DFT results

| Crystal | Symmetry | System | experimental value | Functional | Volume per atom [Å3/atom] |
|---|---|---|---|---|---|
| Ti2CN | P4/mmm | +1% uniaxial strain along [100] | - | DFT-PBE | 9.9 |
| Mn2Ta2O7 | Fd-3m | spins alternating (001) planes | - | DFT-PBE | 12.6 |
| Nb2SnO6 | P-3m1 | - | Nb2SnO6 (C2/c): volume 12.87 Å³/atom (diffraction) | PET-MAD-S 1.6 (machine-learned potential) | 11.4 |
| Ba2TiSnO6 | P4/mmm | - | - | DFT-r2SCAN | 13.5 |